Calculated properties

With vdW-DF2, we obtain for Ba<sub>2</sub>GdInSe<sub>5</sub> (space group Cmc2<sub>1</sub>, orthorhombic) a spin moment of Gd of 6.88 μB.
Calculations on lead germanate (Pb<sub>5</sub>Ge<sub>3</sub>O<sub>11</sub>) (space group P3, trigonal) with vdW-DF2 yield a formation energy of -1.60 eV/atom.
With LAK, we obtain for alpha-WB (space group I41/amd) an elastic constant C33 of 593 GPa, an elastic constant C44 of 228 GPa and an elastic constant C66 of 250 GPa.
With r2SCAN+D3, we obtain for Eu<sub>3</sub>In<sub>2</sub>P<sub>4</sub> (space group Pnnm, orthorhombic) a formation energy of -1.06 eV/atom.
With r2SCAN+D3, we obtain for alpha-vanadium pentoxide (space group Pmmn, orthorhombic) a formation energy of -2.45 eV/atom. In experiments on it, the formation enthalpy is -1551 kJ/mol (powder, 298 K, standard enthalpy quoted from the CRC Handbook).
With optB86b-vdW, we obtain for full-Heusler Pd<sub>2</sub>HfGa a formation energy of -0.73 eV/atom.
Calculations on osmium tetroxide (OsO<sub>4</sub>) (space group C2/c, monoclinic) with DFT (PBE) yield a formation energy of -1.04 eV/atom. Measurements on it find a formation enthalpy of -93.4 kcal/mol (298 K, yellow form).
With DFT (PBE), we obtain for delta-AuSn (space group P63/mmc) a lattice constant a of 4.415 Å and a lattice constant c of 5.662 Å. As measured, AuSn (P63/mmc) has a = 4.323, c = 5.517 Å (δ).
Calculations on praseodymium hexaboride (PrB<sub>6</sub>) (space group Pm-3m, cubic) with SCAN yield a formation energy of -0.53 eV/atom.
Calculations on inverse spinel iron orthotitanate (space group Imma, orthorhombic) with LAK yield a lattice constant a of 6.022 Å, a lattice constant b of 5.955 Å and a lattice constant c of 8.741 Å.
Calculations on Fe2(SeO3)3 (space group P63/m) with PET-OMATPES (a learned potential that was trained on r2SCAN), at its own relaxed structure and not DFT's yield a volume of 14.1 Å³/atom. Experimentally, Fe2(SeO3)3 (P63/m) has a volume of 14.04 Å³/atom (293 K, diffraction).
With r2SCANh, we obtain for calcium hydroxide (Ca(OH)<sub>2</sub>) (space group P-3m1, trigonal) a lattice constant a of 3.579 Å and a lattice constant c of 4.846 Å. Experiment gives Ca(OH)2 (P-3m1) a = 3.6, c = 4.9 Å (CdI2 type).
Calculations on hcp thallium with revPBE+D3 yield an elastic constant C33 of 56.1 GPa, an elastic constant C44 of 9.6 GPa and an elastic constant C66 of 5.4 GPa. As measured, it has a C33 of 52.8 GPa (single crystal, 300 K), a C44 of 7.3 GPa (hexagonal, single crystal, 298 K, adiabatic) and a C66 of 2.7 GPa (hexagonal, single crystal, 298 K).
With rev-vdW-DF2, we obtain for potassium iodide (KI) (space group Fm-3m, cubic) a bulk modulus of 13 GPa. Experiment gives it a bulk modulus of 11.51 GPa (NaCl structure, ultrasonic).
With G0W0@HSE06, we obtain for Tl<sub>3</sub>TaS<sub>4</sub> (space group I-43m, cubic) (r2SCAN+rVV10 optimized structure) a calculated least direct gap of 3.79 eV. As measured, it has a band gap of 2.6 eV.
Calculations on CdI2-type iron(II) iodide with revPBE+D3 (remark: D3 may have made this false; in its own antiferromagnetic order) yield a net magnetic moment of 0.00 μB/atom.
With HSE06 hybrid DFT, we obtain for antifluorite lithium selenide a volume of 17.9 Å³/atom. Experimentally, it has a volume of 18.05 Å³/atom (diffraction).
With HSE06 hybrid DFT, we obtain for spinel cadmium indate (at the r2SCAN geometry) a calculated band gap of 2.52 eV.
With DFT-LDA, we obtain for YNiSi<sub>3</sub> (space group Cmmm, orthorhombic) a lattice constant a of 3.871 Å, a lattice constant b of 20.706 Å and a lattice constant c of 3.889 Å. As measured, YNiSi3 (Cmmm) has a = 3.93, b = 21.021, c = 3.96 Å (single crystal, single-crystal X-ray diffraction, on the paper's own axes).
Calculations on kagome-staircase nickel orthovanadate with vdW-DF2 yield an isotropic shear modulus of 58.6 GPa, an isotropic Young's modulus of 151 GPa, an isotropic Poisson's ratio of 0.287, an elastic constant C11 of 185 GPa, an elastic constant C12 of 73.4 GPa and an elastic constant C13 of 79.7 GPa.
With HSE06+D3, we obtain for potassium lead chloride (KPb<sub>2</sub>Cl<sub>5</sub>) (space group P2<sub>1</sub>/c, monoclinic) (remark: it relaxed far from the starting structure) a volume of 26.6 Å³/atom. When KPb2Cl5 (P21/c) is measured, the volume is 27.44 Å³/atom (diffraction).
Calculations on geikielite (magnesium titanate) with AM05, under hydrostatic pressure yield a bulk modulus of 166 GPa. When it is measured, the bulk modulus is 161 GPa (single crystal, high-pressure single-crystal X-ray diffraction).
With optB88-vdW, we obtain for Cu2CoSnS4 (space group I-42m) (remark: without LO-TO splitting) a highest zone-center phonon frequency of 316 cm-1.
Calculations on A15 trichromium silicide with revPBE yield a spin moment of Cr of 0.00 μB.